DFT results

Formula; Symmetry; System; Method; Remark; Result; measured
CaCl2-type titanium dioxide; Pnnm; oxygen-site hydrogen (H_O), 12.5% H-doped, under -1.5% (100) epitaxial strain; r²SCAN; -; "calculated widest gap near the Fermi level 2.150 eV; calculated gap between filled and empty levels 0.000 eV"; TiO2 (TiO2(B)): band gap 3.0 eV (n-type)
Zn2SSe; P3m1; Al substituting for Zn (site 1 of 6), 4.17% Al; PBE+D3(BJ); -; "calculated widest gap near the Fermi level 1.252 eV; calculated gap between filled and empty levels 0.000 eV"; -
ordered HfS₀.₄Se₁.₆; P3m1; -; PBEsol0; -; "calculated widest gap near the Fermi level 1.530 eV; calculated gap between filled and empty levels 1.530 eV"; HfS0.4Se1.6 (alloy, CdI2-type layered hexagonal, P-3m1): band gap 1.35 eV (300 K, optical absorption)
Li5CuO2S; P4/mmm; -; GGA-PBE; -; "calculated widest gap near the Fermi level 2.402 eV; calculated gap between filled and empty levels 2.402 eV"; -
zirconium dioxide; Pbcn; neutral oxygen monovacancy (V_O), 24-atom supercell; GGA-PBE; -; "calculated widest gap near the Fermi level 2.757 eV; calculated gap between filled and empty levels 1.055 eV"; undoped ZrO2 (phase not stated): band gap 5.6 eV
SnGeS2; Pmn21; -; DFT-LDA; -; "calculated widest gap near the Fermi level 0.677 eV; calculated gap between filled and empty levels 0.677 eV"; -
yttrium scandium indium nitride (YSc₂InN₄); Pmmm; nitrogen-site oxygen (O_N) (next to 2 In, 2 Sc and 2 Y), 1 in every 16 substituted; GGA-PBEsol; -; "calculated widest gap near the Fermi level 0.707 eV; calculated gap between filled and empty levels 0.000 eV"; -
ordered CdSe₀.₅Te₀.₅; P4̄m2; neutral tellurium antisite on the selenium site (Te_Se), 32-atom supercell; HSE06@PBE; -; "calculated widest gap near the Fermi level 1.224 eV; calculated gap between filled and empty levels 1.224 eV"; -
cubic indium phosphide; F4̄3m; neutral phosphorus monovacancy (V_P), 32-atom supercell; AM05; -; "calculated widest gap near the Fermi level 0.790 eV; calculated gap between filled and empty levels 0.000 eV"; undoped InP (sphalerite, F-43m): band gap 1.3 eV
ordered Sn₀.₅Ge₀.₅Si₂N₄; Pm; neutral nitrogen monovacancy (V_N) (site 3 of 8), 28-atom supercell; HSE; doubtful; "calculated widest gap near the Fermi level 1.306 eV; net spin moment of the cell 0.000 μB; largest spin moment on one atom 0.000 μB"; -
alpha-cadmium indium selenide; -; neutral cadmium monovacancy (V_Cd), 28-atom supercell; HSE06@PBE; -; "calculated widest gap near the Fermi level 1.241 eV; calculated gap between filled and empty levels 1.241 eV; net spin moment of the cell 2 μB; largest spin moment on one atom 0.206 μB"; undoped CdIn2Se4 (α, P-42m): band gap 1.55 eV (indirect, photoconductivity)
calcite-type aluminum orthoborate; R3̄c; aluminum-site lead (Pb_Al), 1 in every 8 substituted; GGA-PBE; -; "calculated widest gap near the Fermi level 4.099 eV; calculated gap between filled and empty levels 0.157 eV"; -
ordered Mg₀.₅Zn₀.₅O; Pm; neutral magnesium monovacancy (V_Mg) (site 3 of 3), 24-atom supercell; HSE; -; "calculated widest gap near the Fermi level 2.026 eV; calculated gap between filled and empty levels 0.517 eV; net spin moment of the cell 2 μB; largest spin moment on one atom 0.541 μB"; Mg0.5Zn0.5O (alloy): band gap 4.5 eV (film)
In6PAs5; Cm; neutral P-on-As antisite (site 4 of 5), 36-atom cell; r²SCAN; -; "calculated widest gap near the Fermi level 0.235 eV; calculated gap between filled and empty levels 0.235 eV"; -
ordered Sn₀.₅Ge₁.₅SiN₄; Imm2; silicon-site bismuth (Bi_Si), 1 in every 4 substituted; PBE+D3(BJ); -; "calculated widest gap near the Fermi level 0.589 eV; calculated gap between filled and empty levels 0.000 eV"; -
scandium indium aluminum nitride (ScInAlN₃); P3m1; nitrogen-site oxygen (O_N) (next to 3 Al and 3 Sc), 1 in every 12 substituted; mBJ; -; "calculated widest gap near the Fermi level 2.757 eV; calculated gap between filled and empty levels 0.000 eV"; -